How well do first-principles methods describe β-SO3?

Density. Calculations give 2.5 g/cm³ with optB86b-vdW, 2.48 g/cm³ with r2SCAN+rVV10 and 2.39 g/cm³ with DFT (r2SCAN). Measurements give 2.42 g/cm³ (asbestos-like form).

Volume. Calculations give 13.4 Å³/atom with r2SCAN+rVV10, 13.31 Å³/atom with optB86b-vdW and 13.92 Å³/atom with DFT (r2SCAN). Experiment gives 13.78 Å³/atom (diffraction).

Formation energy. Calculations give -1.117 eV/atom with DFT (r2SCAN), -1.137 eV/atom with r2SCAN+rVV10 and -1.101 eV/atom with optB86b-vdW. Experiment gives -454.51 kJ/mol, or -1.1777 eV/atom (formation enthalpy, beta), -105.92 kcal/mol, or -1.1483 eV/atom (formation enthalpy, β, 298 K) and -454.5 kJ/mol, or -1.178 eV/atom (formation enthalpy, β, 298 K).